SnCdO2 in P4mm, at 3 GPa by CHGNet 0.3.0+D3(BJ) (machine-learned potential) -> volume 14.5 Å^3/atom
PtReS3Se in P3m1 by PBE+D3(BJ) -> volume 18.1 Å^3/atom
Ba2TiNbO6 in P4/mmm by MACE-MPA-0 (machine-learned potential) -> volume 13.8 Å^3/atom
CuMg4P3 in P-6m2, at 1 GPa by PET-OMat-S (machine-learned potential) -> volume 18.7 Å^3/atom
LaYAl2O6 in Imm2 by MACE-MPA-0+D3(BJ) (machine-learned potential) -> volume 10.6 Å^3/atom
Sc2VS4Cl2 in I4/mmm by PBE -> volume 28.6 Å^3/atom
VNbC2 in P-6m2, -3% biaxial strain in the (0001) plane by r²SCAN -> volume 9.7 Å^3/atom
hexagonal cadmium sulfide by PBE -> volume 26.3 Å^3/atom [lab value: volume = 25.12 Å³/atom (diffraction)]
fluorite-type CoSi2 in Fm-3m, -0.75% biaxial strain in the (110) plane by revPBE -> volume 13.0 Å^3/atom [lab value: unstrained CoSi2 (Fm-3m): volume = 12.87 Å³/atom (diffraction)]
Mg2HfGeO6 in R3 by PBE -> volume 10.8 Å^3/atom
SnSiO4 in C2, at 1.5 GPa by SevenNet-l3i5 (machine-learned potential) -> volume 17.4 Å^3/atom
potassium stannate in Pnma, +1.5% biaxial strain in the (100) plane by MACE-MPA-0 (machine-learned potential) -> volume 19.0 Å^3/atom [lab value: unstrained K2SnO3 (Pnma): volume = 17.66 Å³/atom (diffraction)]
TiAl12 in Im-3 by PBE -> volume 17.2 Å^3/atom
YCo2NiSn2 in P-62m by PBE -> volume 17.4 Å^3/atom
CoAs6Te2 in P-62m by LDA -> volume 20.3 Å^3/atom
W2S3Se in Cm, +2% biaxial strain in the (100) plane by PBE+D3(BJ) -> volume 18.5 Å^3/atom